First-principles data

OFR2 gives TiCr5Al2 (P-4m2) a volume per atom of 12.3 Å3/atom.

GFN1-xTB (tight binding) predicts that rhombohedral MgPb4Se5 (R-3m) has a volume per atom of 24.8 Å3/atom.

DFT-LDA predicts that tetragonal elemental sulfur (I4/mmm) has a volume per atom of 20.3 Å3/atom. Measurements on S (Fddd) find a volume of 26.15 Å³/atom (293 K, diffraction).

DFT (PBEsol) predicts that hexagonal Mn3Al (P6_3/mmc) (remark: not the ground state) has a volume per atom of 11.5 Å3/atom.

PET-OMAD-S (machine-learned potential) predicts that AgCu2S2O10 (C2/m) (at 5 GPa) (remark: doubtful: a label or description may not fit the structure that was computed) has a volume per atom of 11.0 Å3/atom.

hybrid DFT (HSE06) gives Cu4In2Al2S6TeSe (P1) a volume per atom of 21.4 Å3/atom.

DFT (PBEsol) gives rhombohedral Cd5Zn2Se7 (R3m) ((0001) in-plane biaxial strain of +0.5%) a volume per atom of 26.7 Å3/atom.

r²SCAN+SOC gives hexagonal Mo4CuGeC2 (P-6m2) a volume per atom of 13.0 Å3/atom.